Co2FeAl (space group Fm-3m) | PBE+D2 | net spin moment 1.24 μB/atom [measured: saturation moment per atom = 1.175 μB (polycrystal, 10 K, M-H loop)]